Computed values

r2SCAN gives the (11-20) surface of LiGaAsI (R3m) (8.3 Å film) (remark: doubtful: it includes the strain energy of another functional's geometry) a surface energy σ of 0.40 J m-2.
revPBE gives TaGe2 (P6222) a density of states within about 0.4 eV of the Fermi energy of 0.326 states/eV per atom.
PBE predicts that a (100)-oriented surface of nickel boride (NiB) (Cmcm) (4.3 Å film) has a density of states within about 0.2 eV of the Fermi energy of 0.559 states/eV per atom.
HSEsol gives SiO2 (Pna21) a calculated VBM–CBM gap of 7.34 eV. In the lab, SiO2 (phase not stated) shows a band gap of 9.1 eV (298 K).
PET-OMAD-S (machine-learned potential) gives AlIn2PSb2 (Cm) a GH of 23.56 GPa, an aggregate Young's modulus Y (VRH) of 61.20 GPa, a Poisson's ratio (Hill) of 0.299, a hardness (Vickers, empirical estimate) of 3.558 GPa, a polycrystalline longitudinal sound velocity of 4.044 km s⁻¹ and a speed of sound (shear waves, polycrystal) of 2.167 km s⁻¹.
PBEsol gives Si4Ge3C (P-43m) a volume of 17.9 Å^3/atom.
PBE+D3(BJ) predicts that oxygen-site phosphorus (next to 3 W) in tungsten vanadium oxide (WVO4) (P-6m2) (1 in 16) has a density of states within about 0.4 eV of the Fermi energy of 0.356 states/eV per atom, a degree of spin polarisation around EF of -21.12 %, a net μ_spin per cell of 2.191 Bohr magnetons and a highest spin magnetic moment among all atomic sites of 0.407 Bohr magnetons.
r2SCAN predicts that the (11-20) GeSi3C3Sn surface (R3m) (5.0 Å film) (remark: doubtful: it includes the strain energy of another functional's geometry) has a surface energy σ of 1.31 J m-2.
LDA gives molybdenum nitride (MoN) (I4/mmm) a density of states within about 0.2 eV of the Fermi energy of 0.475 states/eV per atom and a mean carrier speed at the Fermi energy of 4.701 10⁵ m/s.
PBE predicts that a neutral P vacancy in InAlAsP (Pmm2) (32-atom cell) (remark: doubtful) has a net μ_spin per cell of 0.347 Bohr magnetons and a highest spin magnetic moment among all atomic sites of 0.018 Bohr magnetons.
PBEsol gives V6IrCo intermetallic (Pm-3) an a of 4.667 Å.
HSE06 predicts that Mn substituting for Cr in Mo3CrN4 (P-6m2) (1 in 4) (remark: doubtful) has a net μ_spin per cell of 5.973 Bohr magnetons.
PBE gives Ba2OI2 (Ibam) a ρ of 4.780 g/cm^3, an average distance from each atom to its closest neighbor of 2.986 Å, an a of 7.805 Å, a b-axis length of 14.03 Å, a cell length c of 6.910 Å and an avg. distance from Ba to its 2 NNs of 2.555 Å. Experimentally, Ba2OI2 (Ibam) has a = 7.472 Å (single crystal, 173 K, single-crystal X-ray diffraction, on the paper's own axes).
SevenNet-l3i5 (machine-learned potential) predicts that a (010)-oriented surface of titanium niobium sulfide (TiNbS4) (Cmmm) (8.4 Å film) has a surface energy σ of 0.12 J m-2.
WC predicts that sodium titanium tin oxide (Na8Ti3SnO12) (C2) has an effective mass of electrons of 0.95 m₀.
PBEsol predicts that a neutral Al vacancy (site 2 of 4) in Al4GaN5 (R3m) (40-atom cell) has a highest spin magnetic moment among all atomic sites of 0.231 Bohr magnetons.
r2SCAN gives a neutral titanium-on-aluminum antisite (next to 8 Al and 4 Ti) in Ti4Nb3Al9 intermetallic (P4/mmm) (32-atom cell, from the pure elements) an energy of formation of -0.83 eV.
PBEsol predicts that a neutral germanium self-interstitial in Si2CGe (Pmm2) (32-atom cell) has a largest atomic shift in the host crystal of 2.845 Å.
PBEsol predicts that a (100)-oriented surface of AgCuIn4 intermetallic (I422) (10.2 Å film) has a surface energy σ of 0.71 J m-2.
PBEsol+D3 predicts that a neutral gallium-on-aluminum antisite in Ga3AlAs2Bi2 (P3m1) (32-atom cell) has a calculated E_LUMO − E_HOMO of 0.000 eV.
PBEsol gives PbSnSi2Ge4 (Fmm2) a calculated VBM–CBM gap of 0.00 eV.
PBE predicts that an ultrathin sheet of hafnium vanadium selenide (HfVSe4) (C2/m) (1 layer) has a total magnetic moment per atom of 0.19 μB per atom.
PBE+D3(BJ) gives the (11-20) Sn2CGe surface (R3m) (3.9 Å film) (remark: doubtful: it includes the strain energy of another functional's geometry) a surface energy σ of 0.67 J m-2.
SevenNet-0 (machine-learned potential) gives a (100)-oriented surface of vanadium tungsten nitride (VWN2) (Imm2) (8.5 Å film) a surface energy σ of 1.77 J m-2.
r2SCAN gives niobium-site tungsten (6-fold site) in niobium boride (Nb3B2) (P4/mbm) (1 in 18) a density of states within about 0.4 eV of the Fermi energy of 0.278 states/eV per atom.
PBEsol predicts that a (010)-oriented surface of yttrium scandium nitride (YScN2) (C2/m) (6.6 Å film) has an average distance from each atom to its closest neighbor of 2.116 Å, a film thickness measured between the outermost atomic centers of 4.994 Å and a smallest interatomic separation of 2.042 Å.
PBEsol gives Sn3Pb3S3Te2Se (Cm) an a of 7.405 Å, a b-axis length of 12.82 Å and a cell length c of 7.392 Å.
PBEsol predicts that Cr2ZnO2Se2 (Cm) has an a of 11.92 Å, a b-axis length of 6.449 Å and a cell length c of 6.642 Å.
revPBE predicts that a (0001)-oriented surface of MoPb2 intermetallic (P6422) (5.0 Å film) (remark: doubtful: it includes the strain energy of another functional's geometry) has a surface energy σ of -0.09 J m-2.
PBE predicts that the (110) B2 AgLi surface (4.4 Å film) (remark: doubtful: it includes the strain energy of another functional's geometry) has a surface energy σ of 0.61 J m-2.
PBEsol gives the (0001) hcp Gd surface (P63/mmc) (8.5 Å film) an average distance from each atom to its closest neighbor of 3.448 Å, a film thickness measured between the outermost atomic centers of 5.535 Å and a smallest interatomic separation of 3.448 Å.
rVV10 predicts that an ultrathin sheet of GeBiSbTe4 (R3m) (1 layer) (remark: doubtful) has an EA of 4.44 eV.